compound; symmetry; system; lab value; functional; remark; result
Sc3BiS6; P21/m; (20-1) face; -; band alignment in G0W0 (on r²SCAN's bands); about 0.5 eV less on a face of like energy; limiting barrier from silicon by G0W0 0.58 eV
gadolinium ditelluride; P4/nmm; -; -; r2SCAN; the magnetic order is undecided; "largest atomic moment 7.05 μB; magnetisation 0.00 T; size of the spin polarisation at Fermi level 0.00 %; lead of parallel spins over the best other order -3 meV per magnetic atom"
AlInZnSe4; I-4; -; -; r²SCAN+rVV10; -; "shear modulus 23 GPa; Young's modulus 58 GPa"
Ba2LiNa6; P-3m1; (02-21) face; -; r²SCAN+rVV10; -; surface energy 0.32 J/m²
SrCs4Br6; R-3c; -; -; r²SCAN+rVV10; -; theoretical band gap 4.92 eV
Mn4NdSi2; P42/mnm; -; -; r2SCAN; -; formation energy -0.46 eV per atom
Cu3SbS4; P-43m; -; Cu3SbS4 (I-42m): volume 19.55 Å³/atom (diffraction); r2SCAN; -; volume 19.4 Å³ per atom
Sm3Pd2Ge3; Cmcm; -; -; r2SCAN; -; formation energy -1.01 eV per atom
ZnMg2S3; Cc; (010) face; -; r²SCAN+rVV10; -; "semilocal electron affinity 3.07 eV; semilocal ionisation energy 6.66 eV"
La5Te7; C2/m; -; -; r²SCAN+rVV10; -; formation energy -1.83 eV per atom
pyrite-type cadmium peroxide; -; -; -; evGW0 from r²SCAN; -; least direct gap by evGW0 3.86 eV
BiNbTi2; P4/mmm; -; -; PBEsol; -; bulk modulus 128 GPa
AlInZnO4; Cmcm; -; -; r²SCAN+U, scaled to measurement; -; energy of Mn²⁺'s emission from r2SCAN+U 2.48 eV
IrYGe2; Immm; (103) face; -; r2SCAN; -; work function 3.98 eV
Zn2CdMgTe4; I-42m; neutral Vac_{Cd} center, Cd-rich; -; r²SCAN+rVV10; -; formation energy 2.93 eV
Rb3GaSb2; Ibam; (011) surface; -; r²SCAN+rVV10; -; surface energy 0.29 J/m²